Zn2TiO4 (P4122): theory against experiment

### Lattice constant a
| source | value | notes |
|---|---|---|
| HSE06 | 6.014 Å | calculated |
| PBE | 6.08 Å | calculated |
| measured | 6.007 Å | powder XRD |
| measured | 5.993 Å | powder |

### Volume
| source | value | notes |
|---|---|---|
| PBEsol | 10.76 Å³/atom | calculated |
| SevenNet-l3i5 (machine-learned potential) | 11.22 Å³/atom | calculated |
| HSE06 | 10.82 Å³/atom | calculated |
| B3LYP | 11.1 Å³/atom | calculated |
| r2SCAN | 10.77 Å³/atom | calculated |
| rigid-ion Morse (force field) | 10.69 Å³/atom | calculated |
| measured | 10.81 Å³/atom | diffraction |

### Formation energy
| source | value | notes |
|---|---|---|
| PBEsol | -2.193 eV/atom | calculated |
| SevenNet-l3i5 (machine-learned potential) | -2.108 eV/atom | calculated |
| MACE-MPA-0 (machine-learned potential) | -2.252 eV/atom | calculated |
| PBE | -2.112 eV/atom | calculated |
| r2SCAN | -2.358 eV/atom | calculated |
| HSE06 | -2.28 eV/atom | calculated |
| B3LYP | -2.367 eV/atom | calculated |
| measured | -1649.8 kJ/mol, or -2.4427 eV/atom | formation enthalpy, tetragonal, 298 K |